Calculated properties

hexagonal VSn2 (space group P6222, #180) | r2SCAN | mean atomic volume 19.7 Å³ per atom [measured: VSn2 (Fddd): volume 20.24 Å³/atom (diffraction)]
monoclinic Cd3Al2GaBi3Te3 (space group Cm, #8) | LDA | mean atomic volume 32.0 Å³ per atom
monoclinic GeSeS (space group Pc, #7) | rev-vdW-DF2 | mean atomic volume 25.9 Å³ per atom
orthorhombic TiW (space group Cmme, #67) | r2SCAN | mean atomic volume 16.4 Å³ per atom
tetragonal CaLa4Y (space group P4/mmm, #123) | PBEsol | mean atomic volume 34.6 Å³ per atom
orthorhombic LuScCu2O2SeS (space group Imm2, #44) | PBEsol | mean atomic volume 14.3 Å³ per atom
triclinic Se3S5 (space group P1, #1) | r2SCAN+D3(BJ) | mean atomic volume 26.3 Å³ per atom
monoclinic Sr4MgZnAs4 (space group Cm, #8) | MACE-MPA-0+D3(BJ) (machine-learned potential) | mean atomic volume 26.9 Å³ per atom
MgHgS2 (space group Pmc21) | PBEsol | mean atomic volume 23.9 Å³ per atom
orthorhombic HfZrRh2Cu2Zn2 (space group C222, #21) | r2SCAN | mean atomic volume 15.0 Å³ per atom
orthorhombic MnFe5Ni4 (space group Pmmm, #47) | HSE06 (remark: doubtful) | mean atomic volume 12.2 Å³ per atom
monoclinic Ag2CuPSe4 (space group C2, #5) | PBEsol | mean atomic volume 22.7 Å³ per atom
cubic Cs3NbPo4 (space group I-43m, #217) | MS0 | mean atomic volume 52.1 Å³ per atom
tetragonal TiV4Pt5 (space group P4/mmm, #123) | r2SCAN | mean atomic volume 14.2 Å³ per atom
Nb4V3MoCr16 (space group P-43m) | PBEsol | mean atomic volume 12.9 Å³ per atom
triclinic Mg3MnSn2Br18 (space group P-1, #2) | MACE-MPA-0 (machine-learned potential) | mean atomic volume 29.5 Å³ per atom
rhombohedral LiCrSe2 (space group R-3m, #166) | SevenNet-l3i5 (machine-learned potential) | mean atomic volume 18.8 Å³ per atom
rhombohedral BaTiO3 (space group R3m, #160) | LDA | mean atomic volume 12.3 Å³ per atom [measured: volume 12.83 Å³/atom (diffraction)]
trigonal Ir2Rh7 (space group P-31m, #162) | PET-OMat-S (machine-learned potential) | mean atomic volume 14.1 Å³ per atom
orthorhombic Cs2RuF2IBr3 (space group Fmm2, #42) | SevenNet-0 (machine-learned potential) (remark: doubtful: it relaxed to a cell whose proportions differ from the given one's by over 8%) | mean atomic volume 34.6 Å³ per atom
Sn2PbGeSeTe3 (space group Pm) | PET-MAD-S 1.6 (machine-learned potential) | mean atomic volume 31.7 Å³ per atom
orthorhombic Y2Sc6Sb3As5 (space group Imm2, #44) | r2SCAN | mean atomic volume 23.6 Å³ per atom
tetragonal ordered In0.2Ga0.8Sb (space group I-4, #82) | HSE06 | mean atomic volume 30.1 Å³ per atom
monoclinic V3Co7 (space group C2/m, #12) | MACE-MPA-0 (machine-learned potential) | mean atomic volume 11.1 Å³ per atom